DFT results

zirconium titanium silicide (ZrTiSi₂) (P2₁/m, No. 11); DFT-PBEsol; ΔEf: -0.9 eV per atom
CrFeC2 (P-6m2); DFT-PBE (remark: doubtful); max. atomic spin moment ms: 1.300 μ_B
Sr₂Ca₂As₂O (I4/mmm, No. 139), 1 + 1 superlattice; MACE-MPA-0+D3(BJ) (machine-learned potential); second-order elastic constant C44: 29.22 GPa; maximum zone-centre vibrational frequency of the computational cell: 358.1 1/cm; νH: 0.252; longitudinal wave velocity of the polycrystalline aggregate: 5.048 km/s; vt (polycrystal): 2.906 km/s; Debye temperature ΘD from the average sound velocity: 326.5 K
L10 CuNi, 1 + 1 superlattice; DFT-PBE (remark: doubtful); DOS within ~0.4 eV of EF: 1.166 states/eV per atom
Ta₂Nb₂C₂TeS (Pmm2, No. 25), 3 + 3 superlattice; PET-OMAD-S (machine-learned potential); cell volume per atom: 15 Å^3/atom
titanium disulfide (TiS₂), two-dimensional (2D) nanosheet, two layers, turned 180°, S over Ti; DFT-r2SCAN (remark: doubtful); valence band maximum below the vacuum level: 5.9 eV
ZrS2, sheet, two layers, turned 180°, S over Zr; DFT (LDA); bilayer binding energy: 0.257 J/m^2
PtAu4 (R-3m); LAK (remark: doubtful: it includes the strain energy of another functional's geometry); ΔEf: 0.1 eV per atom
magnesium cadmium zinc oxide (MgCdZn₂O₄) (P3m1, No. 156), 3 + 3 superlattice; SevenNet-0 (machine-learned potential); cell volume per atom: 13 Å^3/atom
Cd₂Sn₂SSe₂Te (Pmm2, No. 25), 2 + 2 superlattice; MACE-MPA-0 (machine-learned potential); cell volume per atom: 26 Å^3/atom
scandium vanadium silicide (ScVSi₂) (Pmn2₁, No. 31); DFT-PBE; a: 3.623 angstrom; cell length b: 6.758 angstrom; c-axis lattice parameter: 5.058 angstrom; crystal density: 4.079 g/cm³; average nearest-neighbor distance: 2.490 angstrom; average bond length from V to its 7 closest atoms: 2.573 angstrom
CsLuSeS (P2₁/m, No. 11), 2 + 2 superlattice; HSE06@PBE; calculated VBM–CBM gap: 2.7 eV
nickel palladium germanide (NiPdGe₂) (Pmn2₁, No. 31), 2 + 2 superlattice; vdW-DF-cx; cell volume per atom: 15 Å^3/atom
Ta₂ZrNbSi₃Ge (Pm, No. 6), 1 + 1 superlattice; DFT-r2SCAN; calculated VBM–CBM gap: 0.0 eV
NbSbTe₈ (P422, No. 89), 1 + 1 superlattice; DFT-HSE06; calculated VBM–CBM gap: 0.0 eV
VPO₃, two-dimensional (2D) nanosheet, two layers, turned 180°, O over O; PBE+D3(BJ) (remark: doubtful: the cells may be in different spin or electronic states, so their differences needn't come from the stated change); valence band maximum below the vacuum level: 4.4 eV
GaAlCO (P3m1); DFT-PBE; cell volume per atom: 13 Å^3/atom
Cs₂IBr (Pmma, No. 51), 2 + 2 superlattice; DFT-PBEsol; electron effective mass m*: 0.29 m_e
Al3Ga3P2As4 (Pmn21), 2 + 2 superlattice; GFN1-xTB (tight binding); VRH shear modulus G: 30.62 GPa; modulus of elasticity (Hill average): 79.27 GPa
SbGaSe₂Te, two-dimensional (2D) nanosheet, two layers, turned 180°, Se over Sb; PBEsol+D3; calculated VBM–CBM gap: 0.0 eV
intermetallic MnCo₂Ni (P3m1, No. 156); DFT-r2SCAN; DOS within ~0.4 eV of EF: 0.823 states/eV per atom; spin polarization near the Fermi level: -49.98 %; max. atomic spin moment ms: 3.059 μ_B
intermetallic FeRuCo₃Ni₃ (P4̄m2, No. 115), 1 + 1 superlattice; PET-OMat-S (machine-learned potential); ΔEf: 0.1 eV per atom
2H-tungsten diselenide; PET-OMat-S+D3(BJ) (machine-learned potential); VRH shear modulus G: 36.82 GPa; modulus of elasticity (Hill average): 90.75 GPa; second-order elastic constant C11: 189.6 GPa; second-order elastic constant C12: 42.73 GPa; second-order elastic constant C13: 17.70 GPa; second-order elastic constant C33: 59.38 GPa; vs measured: WSe2 (2H, P63/mmc): C33 52.1 GPa (few layers, 300 K, Raman spectroscopy with linear chain analysis); WSe2 (P63/mmc): Young's modulus 258.6 GPa (monolayer)
intermetallic Mo₄NiPtAg₂ (Pmm2, No. 25), 2 + 2 superlattice; DFT-PBEsol; DOS within ~0.4 eV of EF: 0.748 states/eV per atom